DFT results

compound	space group	system	method	remark	result	experimental value
trigonal ordered ZrS0.2Se1.8	P3m1	-	PBE+D3(BJ)	-	heat of formation -1.37 eV atom⁻¹	-
CdHgSSe	R3m	-3% biaxial strain in the (0001) plane, other dimensions held	PET-MAD-S 1.6 (machine-learned potential)	-	lowest zone-center optical phonon frequency (negative if imaginary) 19.69 cm⁻¹	-
β-N4Sn3	-	-	PBE	doubtful: it includes the strain energy of another functional's geometry	heat of formation 0.35 eV atom⁻¹	-
monoclinic HfOS3Sn	Cm	+3.6% strain along [010], no Poisson relaxation	PBE	doubtful	me* 0.39 m₀	-
InAlMgO4	R3m	-	SevenNet-0 (machine-learned potential)	-	lowest zone-center optical phonon frequency (negative if imaginary) 111.4 cm⁻¹	-
KBiHf2O6	P4/mmm	-	HSE06@PBE	-	computed band gap 3.66 eV	-
orthorhombic ordered NaCl0.5I0.5	Amm2	keeping the In2ClI lattice	PW91	-	computed band gap 3.14 eV	-
tetragonal MgO6Ta2	P4_2/mnm	at a pressure of 8 GPa	revPBE	-	me* 1.28 m₀	-
tetragonal NiO6Sr2W	-	-	PBEsol	-	unit-cell edge length a 5.509 Å; cell parameter along the c axis 7.912 Å; theoretical density 7.107 g/cc; avg. NN distance rNN 2.062 Å	a = 5.541, c = 7.926 Å (1.5 K, neutron powder diffraction); NiO6Sr2W (tetragonal double perovskite, I4/m): density 6.97 g/cm³ (powder, nanostructure, 292 K, X-ray density, nanocrystalline, 49 nm crystallites, XRD Rietveld refinement)
monoclinic Al3BN6Y2	Cm	at a pressure of 1.5 GPa	PET-OMat-S+D3(BJ) (machine-learned potential)	-	mean atomic volume 11.9 Å^3/atom	-
cubic AsKO3	Fd-3m	-	PBE	-	unit-cell edge length a 10.08 Å; theoretical density 4.201 g/cc; avg. NN distance rNN 2.041 Å; shortest center-to-vertex distance in the As coordination polyhedron 1.915 Å; distance from As to its farthest first-shell neighbor 1.915 Å	-
ScInAlN3	P3m1	-1% biaxial strain in the (0001) plane	WC	-	energy relative to the unstrained structure 3.547 meV atom⁻¹; direction-averaged in-plane stress σip (positive for tension) -5.118 GPa	-
tetragonal Co2IrTa	P4/mmm	-	SevenNet-0 (machine-learned potential)	-	Hill shear modulus 61.03 GPa; aggregate Young's modulus Y (VRH) 168.1 GPa; elastic stiffness c11 336.6 GPa; elastic stiffness c12 232.5 GPa; elastic stiffness c13 178.8 GPa; elastic stiffness c33 249.8 GPa	-
rhombohedral ordered PbS0.5Se0.5	R-3m	-	LDA	-	Hill shear modulus 35.60 GPa; aggregate Young's modulus Y (VRH) 89.64 GPa; Poisson's ratio (Hill) 0.259; longitudinal sound velocity vl (polycrystalline) 3.594 km s⁻¹; polycrystalline shear wave velocity 2.050 km s⁻¹; Debye temperature from elastic wave velocities 229.7 K	-
monoclinic ordered W0.5Mo0.5Se0.75Te1.25	Pm	-	r2SCAN+D3(BJ)	-	unit-cell edge length a 6.140 Å; length of lattice vector b 3.420 Å; cell parameter along the c axis 13.72 Å; theoretical density 8.270 g/cc; avg. NN distance rNN 2.646 Å; lattice parameter β (conventional cell) 91.33 deg	-
cubic Cd3GaN	Pm-3m	-	PBE	-	density of states within about 0.2 eV of the Fermi energy 0.616 states/eV per atom; Hill shear modulus 12.02 GPa; aggregate Young's modulus Y (VRH) 33.85 GPa; elastic stiffness c11 75.36 GPa; elastic stiffness c12 54.48 GPa; elastic stiffness c44 13.21 GPa	-
tetragonal Al2InN3	I-4m2	-	PET-MAD-S 1.6 (machine-learned potential)	-	lowest zone-center optical phonon frequency (negative if imaginary) 164.9 cm⁻¹	-
SnSi2Ge3	I-4m2	-	GFN1-xTB (tight binding)	without LO-TO splitting	highest-frequency Γ mode without LO–TO splitting 341 cm⁻¹	-
trigonal SSe3TaW	P3m1	-	PBE+D3(BJ)	-	mean atomic volume 19.9 Å^3/atom	-
CdF2	-	two-dimensional crystal, strained +3% along both in-plane axes	WC	-	directional harmonic mean hole mass ⟨1/mh*⟩⁻¹ 2.882 m₀	-
hexagonal BN	P-6m2	-1.5% (0001) biaxial strain	rev-vdW-DF2	-	out-of-plane strain ε⊥ for the (0001) orientation -0.094 %	-
hexagonal ordered Ba0.5Sr0.5MnO3	P-6m2	+1.2% uniaxial deformation along [1-100]	LDA+U	not the ground state	magnetic moment per atom 0.60 μB per atom	-
trigonal BaMg2P2	P-3m1	+2.4% (10-10) biaxial strain	PBE	-	cell parameter along the c axis 7.802 Å; theoretical density 3.133 g/cc; avg. NN distance rNN 2.773 Å; shortest center-to-vertex distance in the P coordination polyhedron 2.637 Å; distance from P to its farthest first-shell neighbor 2.675 Å; out-of-plane strain ε⊥ for the (10-10) orientation -1.346 %	unstrained BaMg2P2 (P-3m1): c = 7.58 Å (powder, Guinier X-ray diffraction)
Sr2HfSnO6	P4/mcc	-	PBEsol	-	mean atomic volume 13.3 Å^3/atom	-